Computed values

| compound | space group | case | expt. | theory | volume [Å³/atom] |
|---|---|---|---|---|---|
| Li$_2$CdSnS$_4$ | I-42m | (001) biaxial strain, ε = +3% | unstrained Li2CdSnS4 (Pmn21): volume = 22.48 Å³/atom (296 K, diffraction) | PBEsol | 22.5 |
| TiHf2NbC4 | Pmm2 | - | - | r²SCAN+SOC | 11.6 |
| MgPtPdSi | Pmmm | - | - | MACE-MPA-0 (machine-learned potential) | 14.6 |
| WInO4 | Cmmm | - | - | r2SCAN | 12.0 |